LiVI2F (space group C2/m), constrained to the VCuI2F lattice by HSE06 -> max. atomic spin moment m_s 2.107 Bohr magnetons
Ag2NiSe2O6 (space group R-3m) by PBE+U -> max. atomic spin moment m_s 1.790 Bohr magnetons
CePtGa3 (space group I-4m2) by PW91 -> max. atomic spin moment m_s 0.492 Bohr magnetons
LiVSi2O6 (space group C2/c) by r2SCAN -> max. atomic spin moment m_s 1.840 Bohr magnetons
W3ReSe4Te4 (space group P3m1) by rVV10 (remark: doubtful: the result may have an error that comes from the set-up or the analysis) -> max. atomic spin moment m_s 0.463 Bohr magnetons
MnBr2 (space group C2/m), biaxially strained by -0.8% in the (001) plane by HSEsol -> max. atomic spin moment m_s 4.533 Bohr magnetons [expt.: unstrained MnBr2 (CdI2 type, P-3m1): ordered moment = 5 μB (for Mn)]
Ga4Mn (space group Im-3m), +2.4% biaxial strain in (001), no Poisson relaxation by PBE -> max. atomic spin moment m_s 1.574 Bohr magnetons [expt.: unstrained Ga4Mn (cubic PtHg4 type, Im-3m): ordered moment = 0.8 μB (for Mn, 1.5 K, neutron powder diffraction)]
SnCu2GeO6 (space group R3) by AM05+U -> max. atomic spin moment m_s 0.624 Bohr magnetons
Li4VReO6 (space group C2/c) by r2SCAN -> max. atomic spin moment m_s 1.730 Bohr magnetons
CdMnTe2 (space group R3m) by LDA (remark: not the ground state) -> max. atomic spin moment m_s 4.733 Bohr magnetons
GdOs2B2 (space group Fddd) by PBE+U -> max. atomic spin moment m_s 6.890 Bohr magnetons
VSeTe (space group P-3m1) by LDA -> max. atomic spin moment m_s 0.712 Bohr magnetons